Simulation summary

CoPtF₆ [R3̄], +0.8% biaxial strain in the (10-10) plane
functional: HSE06
net spin moment: 0.4 Bohr magnetons per atom

CaLiSn [I4/mmm]
functional: PET-OMAD-S (machine-learned potential)
remark: without LO-TO splitting
highest phonon wavenumber at q = 0 (without LO–TO splitting): 418 cm-1

Sr₂TeCl₂ [P3̄m1]
functional: LDA
K_0: 46 GPa

Sn2Sb2Te5 [P-3m1]
functional: r²SCAN+rVV10
remark: without LO-TO splitting
highest phonon wavenumber at q = 0 (without LO–TO splitting): 162 cm-1

SrCaNCl [R3̄m]
functional: PET-MAD-S 1.6 (machine-learned potential)
frequency of the lowest Γ-point optical mode (negative values denote imaginary frequencies): 55.74 cm-1

double perovskite barium magnesium tungstate
functional: LDA
remark: doubtful
m_h* (harmonic average over directions): 1.556 mₑ

CdI2-type silicon disulfide, +2.25% uniaxial strain along [11-20], other dimensions held
functional: optB88-vdW
frequency of the lowest Γ-point optical mode (negative values denote imaginary frequencies): 227.4 cm-1

Pd₃Zn [P6̄m2]
functional: MACE-MPA-0 (machine-learned potential)
formation energy from the elements: -0.2 eV/atom

AlSH [P6̄m2]
functional: PBEsol
volume per atom: 11 Å³/atom

LaSc₂F₃At₆ [Cm]
functional: r²SCAN+D3(BJ)
unit-cell parameter a: 7.056 Å
b-axis lattice constant: 12.24 Å
c-axis lattice parameter: 8.386 Å
density ρ: 7.384 g/cc
mean nearest-neighbour distance: 2.699 Å
β angle of the conventional unit cell: 106.3 degrees

W2N [Pnnm]
functional: r²SCAN+SOC
D(E) averaged from about 0.2 eV below to about 0.2 eV above E_F: 0.531 states/eV per atom

LaAgSeS [P3m1]
functional: rMS-RPBEl
formation energy from the elements: -1.3 eV/atom

CN [Pnnm], -0.5% uniaxial strain along [010]
functional: optB88-vdW
volume per atom: 6 Å³/atom

LaFeSi₃ [I4mm]
functional: mBEEF
volume per atom: 17 Å³/atom

PtAl₄Si [P4/mmm]
functional: r²SCAN+rVV10
D(E) averaged from about 0.2 eV below to about 0.2 eV above E_F: 0.240 states/eV per atom

Al₄N₃P [P4̄3m], at 4 GPa
functional: r²SCAN+D3(BJ)
remark: doubtful: the gap is so narrow that the bands may be crossed or inverted
computed smallest direct gap: 0.260 eV

W₂NbMo₅ [C2/m]
functional: PBEsol
K_0: 280 GPa

NaK₂OCl [P4/mbm]
functional: PBEsol
remark: without LO-TO splitting
highest phonon wavenumber at q = 0 (without LO–TO splitting): 440 cm-1

Cd₂Hg₂SSe₂Te [Amm2]
functional: PBEsol
polycrystalline shear modulus in the Voigt-Reuss-Hill approximation: 14.59 GPa
VRH-averaged elastic modulus E: 39.86 GPa
ν_H: 0.366
longitudinal sound speed in the polycrystalline material: 3.196 km/s
transverse wave speed c_T in a polycrystalline solid: 1.470 km/s
Debye characteristic temperature from elastic data: 160.5 K

Pd2LiCd5 [Cmmm]
functional: PET-OMat-S (machine-learned potential)
volume per atom: 19 Å³/atom

magnesium telluride [F4̄3m], -2% biaxial strain in the (111) plane
functional: WC
computed VBM–CBM gap: 2.3 eV
experiment: unstrained MgTe (F-43m): band gap = 3.5 eV (quoted in the Experimental column of Table 1)

ScNbO4 [C2/m], +1.6% biaxial strain in the (001) plane
functional: HSE06
frequency of the lowest Γ-point optical mode (negative values denote imaginary frequencies): 34.56 cm-1

HfPt2Ag [I4/mmm]
functional: PBEsol
remark: without LO-TO splitting
highest phonon wavenumber at q = 0 (without LO–TO splitting): 175 cm-1

Cd₃Zn₂Se₂Te₃ [R3m]
functional: PBEsol
remark: without LO-TO splitting
highest phonon wavenumber at q = 0 (without LO–TO splitting): 217 cm-1